First-principles data

According to rSCAN, Ti<sub>2</sub>Ag (I4/mmm, no. 139) (-1% uniaxial strain parallel to [100]) has a cell volume per atom of 17.0 Å3/atom.
At the HSE level, Al<sub>3</sub>Ni<sub>2</sub> (Immm, no. 71) (remark: doubtful: it relaxed to a cell whose proportions differ from the given one's by over 8%) shows a formation energy of -0.40 eV per atom. As measured, Al3Ni2 (P-3m1) has a formation enthalpy of -67.5 kcal/mol, or -0.585 eV/atom (298 K).
According to TM, CaZnTe<sub>2</sub> (P-31m, no. 162) (remark: doubtful: the cell and its end members may not have kept one structure) has a mixing enthalpy with respect to P63/mmc CaTe and P63/mmc ZnTe of 105.9 meV per atom.
According to GGA-PBEsol, Li2CdSnS4 (I-42m) (-1.5% biaxial strain in the (001) plane) has a cell volume per atom of 22.0 Å3/atom. As measured, unstrained Li2CdSnS4 (Pmn21) has a volume of 22.48 Å³/atom (296 K, diffraction).
At the GGA-PBEsol level, CaSn2Ge2 (C2/m) shows a cell volume per atom of 25.4 Å3/atom.
According to SevenNet-0 (machine-learned potential), Bi<sub>2</sub>S<sub>2</sub>Te (I4/mmm, no. 139) (remark: without LO-TO splitting) has a maximum zone-center phonon frequency (no LO-TO splitting) of 289 cm-1.
According to r²SCAN, chalcopyrite CdSiSb<sub>2</sub> has a formation energy of 0.02 eV per atom.
According to GAM, Ga<sub>5</sub>AlP<sub>2</sub>As<sub>4</sub> (R3, no. 146) has a formation energy of -0.23 eV per atom.
At the CAM-B3LYP level, In<sub>5</sub>Al<sub>2</sub>Sb<sub>7</sub> (R3m, no. 160) shows a calculated electronic band gap of 2.82 eV.
At the r²SCAN level, Cu4SnGeS6 (Cm) shows a calculated density of 4.614 g cm⁻³, an average nearest-neighbor distance ⟨d<sub>NN</sub>⟩ of 2.282 Å, a lattice parameter a of 6.545 Å, a b-axis lattice constant of 11.31 Å, a cell length c of 6.546 Å and a β (conventional cell) of 108.6 degrees.
At the MACE-MPA-0 (machine-learned potential) level, ordered Mg<sub>0.5</sub>Zn<sub>0.5</sub>Lu (Fm-3m, no. 225) shows a speed of sound (longitudinal, polycrystalline) of 3.325 km s⁻¹, a polycrystalline transverse sound velocity of 1.895 km s⁻¹ and a Θ<sub>D</sub> (elastic) of 219.3 K.
According to GGA-PBEsol, Heusler ScPd2Sn (Fm-3m) has a cell volume per atom of 17.1 Å3/atom. Experiment gives it a volume of 17.19 Å³/atom (diffraction).
At the GGA-PBEsol level, Sc<sub>2</sub>In<sub>3</sub>GaN<sub>6</sub> (C2/m, no. 12) shows a total (electronic + ionic) dielectric constant of 52.7.
At the r2SCAN-L level, LaCdSi (Cmcm, no. 63) shows a calculated electronic band gap of 0.00 eV.
According to HSE06+D3(BJ), ZrMoS4 (Cm) has an electronic DOS in a window of about ±0.2 eV centered on the Fermi energy of 0.169 states/eV per atom.
At the GGA-PBEsol level, Cs (R-3m, no. 166) shows a cell volume per atom of 109.1 Å3/atom. In experiments on Cs (Im-3m), the volume is 110.45 Å³/atom (5 K, diffraction).
At the PBEsol+DMFT level, YRu2P2 (I4/mmm) shows a maximum PM-phase persistent d-shell moment of 0.000 μB, a largest instantaneous d-shell magnetic moment of 1.441 μB and a quasiparticle mass renormalization of 1.071.
According to r²SCAN, BaMgTe2 (Cmcm) has a hole effective mass (harmonic mean over directions) of 0.524 m₀.
At the HSE level, TiNiCuAl (P-6m2, no. 187) shows a cell volume per atom of 13.5 Å3/atom.
According to HSE, Fe<sub>3</sub>GaSi<sub>2</sub> (P6/mmm, no. 191) ((0001) plane strained biaxially by +1.6%, remaining dimensions unchanged) has an electronic DOS in a window of about ±0.4 eV centered on the Fermi energy of 0.294 states/eV per atom, a largest normal-mode wavenumber at the simulation cell's Brillouin-zone center of 418.6 cm-1, a largest atomic spin magnetic moment of 2.694 μB, a ΔE vs. the undeformed cell of 7.066 meV per atom and an average in-plane normal stress (+ tensile, − compressive) of 4.642 GPa.
According to Stillinger-Weber (force field), Cd<sub>2</sub>HgZn<sub>3</sub>S<sub>6</sub> (P3m1, no. 156) ((10-10) in-plane biaxial strain of +2%) has a cell volume per atom of 22.7 Å3/atom.
According to Stillinger-Weber (force field), Cd4SSeTe2 (R3m) (+1% biaxial strain in the (0001) plane) (remark: without LO-TO splitting) has a maximum zone-center phonon frequency (no LO-TO splitting) of 338 cm-1.
At the r²SCAN level, Co<sub>4</sub>Al<sub>3</sub>Sn (P4/mmm, no. 123) shows an electronic DOS in a window of about ±0.2 eV centered on the Fermi energy of 0.452 states/eV per atom, an isotropic shear modulus μ (Hill approximation) of 97.74 GPa, a VRH-averaged elastic modulus E of 249.9 GPa, a second-order elastic constant C<sub>11</sub> of 336.9 GPa, a second-order elastic constant C<sub>12</sub> of 97.84 GPa and a second-order elastic constant C<sub>13</sub> of 134.9 GPa.
According to GGA-PBEsol, Na<sub>2</sub>AgAuTe<sub>2</sub> (P-6m2, no. 187) has a formation energy of -0.48 eV per atom.